crystal; space group; system; method; remark; result; observed
MgSiO3; Imm2; B at the Si position (site 1 of 2), 1 in 6; GGA-PBEsol; -; "net spin moment of the cell 0.990 μB; largest spin moment on one atom 0.141 μB"; -
MnP-type WP; Pnma; (001) surface, 12.5 Å film; SevenNet-l3i5 (machine-learned potential); -; surface energy 1.68 J/m²; -
MgGe3O4; -; sheet; GGA-PBEsol; doubtful; ionization potential 5.35 eV; -
KO3Cl; -; (010) film, about 11 Å thick, with Se for the outermost O; r²SCAN; -; ionization potential 6.18 eV; -
ordered Ga0.5Al1.5O3; R3; Hg at the Al position (site 3 of 3), 1 in 12; revPBE+D3(BJ); -; "calculated widest gap near the Fermi level 2.974 eV; calculated gap between filled and empty levels 0.000 eV"; Ga0.5Al1.5O3 (alloy, R-3c): band gap 7.88 eV (film, XPS energy-loss onset)
Ba3ZrSn2O9; P4/mmm; neutral vacancy on the Sn sublattice, 30-atom cell; GGA-PBEsol; -; "calculated widest gap near the Fermi level 2.374 eV; calculated gap between filled and empty levels 0.000 eV"; -
B2 MgSc; Pm-3m; (110) surface, 10.1 Å film; GGA-PBEsol; -; work function 3.77 eV; -
Ta3WN4; P-6m2; Mo at the Ta position (site 2 of 2), 1 in 12; r²SCAN; -; substitution energy 1.76 eV; -
ordered GeS0.5Se0.5; -; sheet; SCAN; -; electron affinity 3.36 eV; -
Ge4Si3C; Cm; (010) surface, 7.5 Å film; GGA-PBEsol; -; density of states within about 0.2 eV of the Fermi level 0.134 states/eV per atom; -
MoSSe; Pnma; sheet, 3 layers; r2SCAN+D3(BJ); -; electron affinity 4.14 eV; -
TiSnSi2O8; Pm; -; GGA-PBE; -; "hole mass (harmonic mean over directions) 1.617 m_e; energy of mixing from SnSiO4 and TiSiO4 in the Pmn21 structure 7.294 meV/atom"; -
LiBiCl4; C2/m; -; LDA; -; volume 23.9 Å³ per atom; -
chalcopyrite CuInSe2; -; (110) facet, 6.1 Å film; GGA-PBEsol; -; calculated band gap 0.62 eV; bulk CuInSe2 (chalcopyrite, I-42d): band gap 1.04 eV (single crystal, 300 K, spectroscopic ellipsometry)
ordered SrHf0.75Zr0.25O3; P4/m; -; GGA-PBEsol; -; mean electron mass 0.65 electron masses; -
L1₁-ordered PtCu; -; neutral antisite Pt on the Cu sublattice, 32-atom cell; r²SCAN; -; "mean outward shift of the defect site's first shell of neighbours 0.027 Å; largest shift of a host atom 0.056 Å"; -
CoAl2; P-3m1; (11-20) surface, 6.9 Å film; r²SCAN; -; "density of states within about 0.2 eV of the Fermi level 0.586 states/eV per atom; spin polarisation near the Fermi level -25.06 %; largest spin moment on one atom 1.523 μB"; -
Ba2SrZr3O9; P-3m1; -; rigid-ion Morse (force field); -; bulk modulus 181 GPa; -
ordered Mg0.5Zn0.5O; P3m1; (11-20) facet, 6.5 Å film; GGA-PBE; -; ionization potential 5.68 eV; -
Na2ZnGeO4; C2/m; (010) facet, 7.6 Å film; HSE06@PBE; -; calculated band gap 2.98 eV; -
Sn2S3Se; Imm2; Br substituting for Se, 1 in 4; r²SCAN; -; substitution energy -0.18 eV; -
antifluorite Rb2Te; Fm-3m; neutral vacancy on the Te sublattice, 24-atom cell; B3LYP; -; "calculated widest gap near the Fermi level 1.547 eV; calculated gap between filled and empty levels 1.370 eV"; undoped Rb2Te (phase not stated): band gap 3.3 eV
GaAl6P7; Cm; neutral vacancy on the Al sublattice (site 5 of 6), 42-atom cell; r²SCAN; -; "calculated widest gap near the Fermi level 1.065 eV; calculated gap between filled and empty levels 0.311 eV"; -
ordered Sn0.75Ge0.25O2; Cmmm; neutral vacancy on the O sublattice (site 2 of 3), 24-atom cell, from the pure elements; MACE-MPA-0 (machine-learned potential); -; defect formation energy 4.05 eV; -
MgGeN2; P3m1; -; GGA-PBEsol; -; "lattice constant a 3.209 Å; lattice constant c 5.372 Å; density 4.330 g/cm³; mean distance to the nearest neighbour 1.876 Å; shortest distance between two atoms 1.761 Å"; MgGeN2 (Pna21): density 4.41 g/cm³ (X-ray density, X-ray powder diffraction)
ScGe2SbTe5; P3m1; neutral vacancy on the Sc sublattice, 36-atom cell, from the pure elements; r²SCAN; doubtful: it includes the strain energy of another functional's geometry; defect formation energy 4.95 eV; -
hexagonal ReB2; -; -; GGA-PBE; -; volume 9.2 Å³ per atom; volume 9.08 Å³/atom (diffraction)
ordered Mg0.4Cd0.2Zn0.4O; Cm; neutral vacancy on the Mg sublattice (site 2 of 2), 30-atom cell; r²SCAN; -; "net spin moment of the cell 2 μB; largest spin moment on one atom 0.321 μB"; -
monoclinic BiSbO4; C2/c; Pb substituting for Bi, 25% Pb; r²SCAN; -; "net spin moment of the cell 1 μB; largest spin moment on one atom 0.245 μB"; -
Zr2NbMoC4; P-1; N at the C position (next to 2 Mo, 1 Nb and 3 Zr), 1 in 16; GGA-PBE; -; density of states within about 0.4 eV of the Fermi level 0.340 states/eV per atom; -
ordered W0.5Mo0.5STe; Cm; -; PET-MAD-S 1.6+D3(BJ) (machine-learned potential); -; energy of formation -0.55 eV per atom; -
body-centered cubic Au; -; (111) facet, 5.6 Å film; GGA-PBEsol; -; surface energy 1.03 J/m²; Au (Fm-3m): mean surface energy 1.37 J/m² (in ultra high vacuum or helium)